First-principles data

formula; space group; case; method; remark; result; observed
w-BAs; -; at 8 gigapascals; r2SCAN; -; mean atomic volume 13.0 Å3/atom; BAs (F-43m) at ambient pressure: volume 13.63 Å³/atom (diffraction)
LaAg4Ga2; I4/mmm; -; HSE06; -; mean atomic volume 19.7 Å3/atom; -
Au₂Ag₆TeSe₃; R3; -; PET-OMat-S (machine-learned potential); -; "G_VRH 6.94 GPa; E_VRH 19.83 GPa; maximum phonon frequency at Γ (simulation cell) 205.3 cm-1; energy relative to the composition-weighted average of Ag₃AuSe₂ and Ag₃AuTe₂ in their R32 forms 1.342 meV/atom; Poisson's ratio (Voigt–Reuss–Hill average) 0.429; speed of sound (longitudinal, polycrystalline) 2.607 km s⁻¹"; -
In6NP2As3; P3m1; -2% biaxial strain in the (0001) plane; r2SCAN+D3(BJ)-ATM; -; "energy relative to the unstrained structure 8.717 meV/atom; mean in-plane stress σ_∥ (positive = tensile) -2.863 GPa"; -
PtHfSSe₃; P3m1; at 3 gigapascals; rVV10; -; mean atomic volume 22.0 Å3/atom; -
Al₆P₅As; C222; -; MS2; -; calculated lowest direct band-gap energy E_dir 1.928 eV; -
NaBiF4; I41/amd; on the lattice of AgBiF4; HSE12s; without LO-TO splitting; ω_max(Γ) 426 cm-1; -
HgZn₃Ca₄As₄; P1; -; r2SCAN; -; average bond length from Hg to its 4 closest atoms 2.781 Å; -
GeSiC; P3m1; at 9 gigapascals; GFN1-xTB (tight binding); -; frequency of the lowest Γ-point optical mode (negative values denote imaginary frequencies) -43.29 cm-1; -
CdAg₂GeTe₂Se₂; C2; -; PBE0; -; mean atomic volume 29.3 Å3/atom; -
WSe₂O; P4/mmm; -; MN12-SX; -; calculated band gap 0.00 eV; -
Ba₂SeH₂; I4/mmm; -1% (100) biaxial strain; r2SCAN; without LO-TO splitting; ω_max(Γ) 869 cm-1; -
ordered Mg₀.₅Zn₀.₅S; I4̄2d; -; M11-L; -; calculated band gap 2.73 eV; -
BiIn₂As; I4̄2d; -; PBEsol; -; "frequency of the lowest Γ-point optical mode (negative values denote imaginary frequencies) 28.81 cm-1; average κ_L at 300 K 3.893 W m⁻¹ K⁻¹; κ_L (⊥ c, 300 K) 3.979 W m⁻¹ K⁻¹; κ_L along the c axis at 300 K 3.720 W m⁻¹ K⁻¹; directionally averaged lattice thermal conductivity at 300 K without isotope scattering 3.894 W m⁻¹ K⁻¹"; -
F; Cmce; -; LDA; "doubtful: it relaxed to a cell whose proportions differ from the given one's by over 8%; without LO-TO splitting"; ω_max(Γ) 958 cm-1; -
ordered Mg₀.₄Zn₀.₆O; I4̄m2; -; LDA; -; mean atomic volume 11.5 Å3/atom; -
Ga₄Mn; Im3̄m; -1% (001) biaxial strain; LDA; -; "near-Fermi-level density of states (DOS, window half-width ≈ 0.4 eV) 0.528 states/eV per atom; maximum site-projected spin moment 0.729 μ_B"; unstrained Ga4Mn (cubic PtHg4 type, Im-3m): ordered moment 0.8 μB (for Mn, 1.5 K, neutron powder diffraction)
Cs2AuCdI; P4/nmm; at 4 GPa; r2SCAN; -; mean atomic volume 35.1 Å3/atom; -
Sr₂NF; R3̄m; -; PET-OMAD-S (machine-learned potential); -; "C44 35.04 GPa; Poisson's ratio (Voigt–Reuss–Hill average) 0.196; speed of sound (longitudinal, polycrystalline) 4.818 km s⁻¹; shear sound speed (polycrystalline) 2.964 km s⁻¹; Debye temperature from elastic wave velocities 369.0 K"; -
SrPdZn; P-6m2; -; PET-OMat-S (machine-learned potential); -; "G_VRH 16.35 GPa; E_VRH 43.93 GPa; C11 84.08 GPa; C12 58.14 GPa; C13 32.53 GPa; C33 45.33 GPa"; -
Al₂Ni₃CuTi₂; P4̄m2; -; r2SCAN-L; -; near-Fermi-level density of states (DOS, window half-width ≈ 0.2 eV) 0.719 states/eV per atom; -
Lu2ZnC; P63/mmc; -; r2SCAN+SOC; -; near-Fermi-level density of states (DOS, window half-width ≈ 0.2 eV) 0.888 states/eV per atom; -
LiZrIrGe; F-43m; -; PET-OMat-S (machine-learned potential); -; mean atomic volume 15.5 Å3/atom; -
PbSnGa₂Se₂; R3m; -; rVV10; doubtful: the cells may differ in a second way, such as a distortion that only some of them made, so their differences needn't come from the stated change; "calculated density 6.247 g/cm³; mean NN distance 2.683 Å; cell length a 3.805 Å; unit cell dimension c 39.65 Å; average of the 4 shortest interatomic distances from the Pb site 3.281 Å"; -
Ca2AuCu; Fm-3m; -; vdW-DF-cx; -; compression modulus 57 GPa; -
InN; -; -4.5% (101̄0) biaxial strain; PET-OMAD-S (machine-learned potential); -; "energy relative to the unstrained structure 41.92 meV/atom; mean in-plane stress σ_∥ (positive = tensile) -9.750 GPa"; -
SnRbH; Ama2; -; PBEsol; -; formation energy from the elements -0.20 eV/atom; -
Ca₂BaSeO₆; R3̄; +1% (0001) biaxial strain; r2SCAN; -; strain perpendicular to the (0001) plane -0.544 %; -
As₄Te₅; P2₁/m; -; HSE06+D3(BJ); -; mean atomic volume 29.9 Å3/atom; -
HgInAlTe4; I-4; -; PBEsol; -; formation energy from the elements -0.30 eV/atom; -
AlAg₆Mg; P6̄m2; -; MACE-MPA-0 (machine-learned potential); -; frequency of the lowest Γ-point optical mode (negative values denote imaginary frequencies) 43.58 cm-1; -
CsRbO; F4̄3m; -; LDA; -; "C44 1.81 GPa; Poisson's ratio (Voigt–Reuss–Hill average) 0.381"; -